Computed values

We ran GGA-PBEsol on MgSc2N (R-3m) and found that its bulk modulus B_0 is 79 GPa.

We ran GGA-PBEsol on Ni3Sn-type La3Al (#194) and found that its heat of formation is -0.22 eV/atom.

When tetragonal AgLa2 (#123) is calculated with LDA (remark: doubtful: it includes the strain energy of another functional's geometry), the heat of formation is -0.14 eV/atom.

When orthorhombic BeZn3Se2Te2 (#25) (at 4.5 gigapascals) is calculated with r²SCAN, the lattice parameter along the a axis is 3.989 angstrom, the unit cell dimension b is 4.003 angstrom, the c-axis lattice parameter is 11.30 angstrom, the ρ is 5.689 g/cm^3, the mean nearest-neighbor separation is 2.415 angstrom and the d_min(Te–first shell) is 2.407 angstrom.

When CaLa2PtO (P4/mmm) is calculated with r²SCAN, the calculated bandgap is 0.00 eV.

We ran DD-r2SCANH on tetrarooseveltite (BiAsO4) and found that its calculated lowest direct band-gap energy E_dir is 5.269 eV.

Experiment gives BePd2 (I4/mmm) a = 2.75, c = 9.715 Å (295 K, powder X-ray diffraction). We ran r²SCAN on BePd2 (I4/mmm) and found that its ρ is 9.925 g/cm^3, its mean nearest-neighbor separation is 2.403 angstrom, its lattice parameter along the a axis is 2.752 angstrom, its c-axis lattice parameter is 9.801 angstrom and its mean distance between the palladium site and the 4 closest atoms is 2.403 angstrom.

When trigonal In3Ga5Se5S3 (#156) ((0001) plane strained biaxially by +0.75%) is calculated with r2SCAN+D3(BJ), the E_strain is 0.992 meV/atom and the average in-plane stress (tensile positive) is 0.832 GPa.

When orthorhombic MgMn2Se2Te (#44) (same cell size and shape as MgZn2Se2Te) is calculated with vdW-DF-C09, the calculated bandgap is 0.25 eV.

We ran GGA-PBEsol on monoclinic InGaAlSbP4 (#6) (remark: doubtful: the cell and its end members may not have kept one structure) and found that its formation energy referenced to the Amm2 phases of InGaAl2P4 and InGaSb2P4 is 81.52 meV/atom.

We ran MN15 on monoclinic PbCO2Cl (#12) (+2% biaxial (010) strain at constant perpendicular cell length) and found that its calculated bandgap is 6.23 eV.

We ran r²SCAN on tetragonal Li2MgGeTe4 (#82) (+2% biaxial (001) strain at constant perpendicular cell length) and found that its total (electronic + ionic) dielectric constant is 8.5.

When orthorhombic Na4CuNCl2 (#71) is calculated with r²SCAN, the lowest zone-center optical phonon frequency (negative if imaginary) is 70.77 cm-1.

We ran r²SCAN on tetragonal Zr5TiSn2 (#139) and found that its calculated bandgap is 0.00 eV.

When trigonal NiAsTe (#156) is calculated with rVV10, the bulk modulus B_0 is 53 GPa.

When rhombohedral Ba3Lu4O9 (#155) ((0001) plane strained biaxially by +2%) is calculated with r2SCAN+D3(BJ), the mean electronic dielectric constant ε_∞ is 3.994, the mean long-wavelength refractive index is 1.998 and the signed birefringence (n_ε − n_ω) is 0.028.